First-principles data

compound	symmetry	case	theory	remark	result	lab value
tin silicide SnSi2	Fm-3m	-	GGA-PBEsol	-	electronic density of states near the Fermi level (within about 0.2 eV) 0.613 states/eV per atom; average electron speed at the Fermi level 10.52 10⁵ m/s	-
GePb2C2Sn	P3m1	on the lattice of GeTa2C2Sn	GGA-PBEsol	-	electronic density of states near the Fermi level (within about 0.2 eV) 0.395 states/eV per atom	-
copper tin oxide CuSnO2	P4mm	under 2 GPa	PBEsol+D3	-	electronic density of states near the Fermi level (within about 0.2 eV) 0.442 states/eV per atom; average electron speed at the Fermi level 3.428 10⁵ m/s	-
Si-II	-	-	AM05	-	electronic density of states near the Fermi level (within about 0.2 eV) 0.353 states/eV per atom; average electron speed at the Fermi level 12.75 10⁵ m/s; G_VRH 52.46 GPa; Young's modulus (Voigt–Reuss–Hill average) 136.8 GPa; ΔE (vs. Cmcm phase) 72.59 meV atom⁻¹; ν (Hill average) 0.304	Si (Fd-3m): shear modulus 63.7 GPa (300 K), Young's modulus 162 GPa; Si (cubic, Fd-3m): Poisson's ratio 0.28
copper gallium fluoride CuGaF4	R-3m	-	LDA	doubtful	electronic density of states near the Fermi level (within about 0.2 eV) 0.323 states/eV per atom	-
Nb2SSe2Te	P3m1	with the lattice vectors of Mo2SSe2Te	PBE+D3(BJ)	-	electronic density of states near the Fermi level (within about 0.2 eV) 1.220 states/eV per atom	-
FeNi2Zn	Pmmm	-	LDA	-	electronic density of states near the Fermi level (within about 0.2 eV) 0.719 states/eV per atom; average electron speed at the Fermi level 3.496 10⁵ m/s; spin polarization P close to the Fermi level -53.24 %; max. atomic spin moment m_s 2.693 μ_B	-
intermetallic RhPt	R-3m	under biaxial strain of -4.5% in the (10-10) plane	LAK	-	electronic density of states near the Fermi level (within about 0.2 eV) 1.335 states/eV per atom; average electron speed at the Fermi level 4.891 10⁵ m/s	-
NiSi2	Fm-3m	-	revPBE	-	electronic density of states near the Fermi level (within about 0.2 eV) 0.297 states/eV per atom; average electron speed at the Fermi level 6.786 10⁵ m/s	-
1T-TiSe2	P-3m1	-2.4% biaxial strain in the (0001) plane	PBE+D3(BJ)	-	electronic density of states near the Fermi level (within about 0.2 eV) 0.334 states/eV per atom; average electron speed at the Fermi level 4.641 10⁵ m/s; energy relative to the unstrained structure 10.71 meV atom⁻¹; half-trace of the in-plane stress tensor (compression negative) -3.382 GPa	-
O3-NaNiO2	R-3m	under 5 GPa	GGA-PBE	-	electronic density of states near the Fermi level (within about 0.2 eV) 0.566 states/eV per atom; average electron speed at the Fermi level 1.324 10⁵ m/s; spin polarization P close to the Fermi level 99.97 %; max. atomic spin moment m_s 0.756 μ_B	NaNiO2 (monoclinic Jahn-Teller distorted layered structure, C2/m) at ambient pressure: ordered moment 1 μB (powder, for Ni, neutron diffraction)
half-Heusler NbCoSb	F-43m	-	r²SCAN	doubtful: the average over energy may be far from the value at the Fermi level itself, and can even change the other way	electronic density of states near the Fermi level (within about 0.2 eV) 1.433 states/eV per atom	-
hafnium cobalt nickel silicide HfCoNiSi2	I-4m2	under biaxial strain of -1.6% in the (001) plane	GGA-PBEsol	-	electronic density of states near the Fermi level (within about 0.2 eV) 0.701 states/eV per atom; energy relative to the unstrained structure 5.847 meV atom⁻¹; half-trace of the in-plane stress tensor (compression negative) -4.737 GPa	-
HfZrW2Mo2	Imm2	-	GGA-PBEsol	-	electronic density of states near the Fermi level (within about 0.2 eV) 0.481 states/eV per atom	-
intermetallic Fe4CoPtNi2	P4/mmm	-	GGA-PBEsol	-	electronic density of states near the Fermi level (within about 0.2 eV) 0.914 states/eV per atom; spin polarization P close to the Fermi level -27.36 %; max. atomic spin moment m_s 2.603 μ_B	-
intermetallic AuCuSn2	Imm2	-	GGA-PBE	-	electronic density of states near the Fermi level (within about 0.2 eV) 0.310 states/eV per atom	-